With r²SCAN, we obtain for SbB3O6 (space group C2) an atomic volume of 11 Å³ per atom.

Calculations on TiVO4 (space group I41md, no. 109) with r²SCAN+U yield an atomic volume of 10 Å³ per atom.

With r²SCAN, we obtain for Ca2Ni12P7 (space group P-6, no. 174) an atomic volume of 12 Å³ per atom.

Calculations on Ba2Sc2O5 (space group Ima2, no. 46) with r²SCAN yield an atomic volume of 16 Å³ per atom.

Calculations on Na2Ti3O7 (space group P21/m, no. 11) with r²SCAN yield an atomic volume of 12 Å³ per atom. Measurements on it find a volume of 12.16 Å³/atom (diffraction).

Calculations on RhSbSe4 (space group C2/m) with r²SCAN+rVV10 yield an atomic volume of 24 Å³ per atom.

Calculations on Nb3Se2 (space group I4/mmm, no. 139) with r²SCAN+rVV10 yield an atomic volume of 20 Å³ per atom.

With r²SCAN, we obtain for Ca2AgSbO6 (space group P21/m, no. 11) an atomic volume of 13 Å³ per atom.

Calculations on (H3O)2ZrF6 (space group C2/c, no. 15) with r²SCAN+rVV10 yield an atomic volume of 9 Å³ per atom.

Calculations on NaInCr2O8·2H2O (space group C2/m, no. 12) with r²SCAN yield an atomic volume of 11 Å³ per atom. Experimentally, it has a volume of 11.40 Å³/atom (293 K, diffraction).

With r²SCAN, we obtain for Nd3GaO6 (space group Cmc21, no. 36) an atomic volume of 15 Å³ per atom. Experiment gives it a volume of 14.77 Å³/atom (diffraction).

With r²SCAN+U, we obtain for MgV3O8 (space group Cm, no. 8) an atomic volume of 11 Å³ per atom.

Calculations on PbZrO4 (space group I41md) with r²SCAN yield an atomic volume of 13 Å³ per atom.

With r²SCAN+rVV10, we obtain for NaBaSbS3 (space group P21/c, no. 14) an atomic volume of 27 Å³ per atom. In the lab, it shows a volume of 26.95 Å³/atom (296 K, diffraction).

Calculations on LaCu2F6 (space group C2/m, no. 12) with r²SCAN yield an atomic volume of 15 Å³ per atom.

Calculations on Bi2Cu4S5 (space group R-3m) with r²SCAN yield an atomic volume of 19 Å³ per atom.

With r²SCAN+U, we obtain for perovskite ScCrO3 an atomic volume of 10 Å³ per atom.

With r²SCAN, we obtain for NiCr2Se4 (space group C2/m, no. 12) an atomic volume of 19 Å³ per atom.

Calculations on RuIn3 (space group P42/mnm, no. 136) with r²SCAN yield an atomic volume of 22 Å³ per atom.

With r²SCAN, we obtain for Al4CON2 (space group I-42m, no. 121) an atomic volume of 11 Å³ per atom.

Calculations on Ba2InIrO6 (space group C2/m, no. 12) with r²SCAN yield an atomic volume of 14 Å³ per atom. Measurements on Ba2InIrO6 (P-3m1) find a volume of 14.56 Å³/atom (diffraction).

With r²SCAN+U, we obtain for WO2F (space group C2/c) an atomic volume of 15 Å³ per atom.

With r²SCAN+rVV10, we obtain for GeSe (space group R-3m, no. 166) an atomic volume of 24 Å³ per atom. Measurements on GeSe (Pnma) find a volume of 22.57 Å³/atom (diffraction).

With r²SCAN, we obtain for CoNiSi4 (space group P4/mmm, no. 123) an atomic volume of 13 Å³ per atom.

With r²SCAN, we obtain for Ba3CaGe2O8 (space group P-3m1, no. 164) an atomic volume of 16 Å³ per atom.

With r²SCAN, we obtain for ZnO (space group P63mc, no. 186) an atomic volume of 12 Å³ per atom.

With r²SCAN+rVV10, we obtain for NiPSe3 (space group C2/m, no. 12) an atomic volume of 21 Å³ per atom.

With r²SCAN, we obtain for BaAlH5 (space group Pna21) an atomic volume of 12 Å³ per atom.

Calculations on BaCaTi2N4 (space group P4mm) with r²SCAN yield an atomic volume of 15 Å³ per atom.

With r²SCAN, we obtain for RbNd2CuS4 (space group Cmcm, no. 63) an atomic volume of 25 Å³ per atom. In experiments on RbNd2CuS4 (Cmcm), the volume is 24.82 Å³/atom (diffraction).

Calculations on BiCu2F6 (space group C2/m, no. 12) with r²SCAN yield an atomic volume of 14 Å³ per atom.

Calculations on KLi6IrO6 (space group R-3m, no. 166) with r²SCAN yield an atomic volume of 10 Å³ per atom.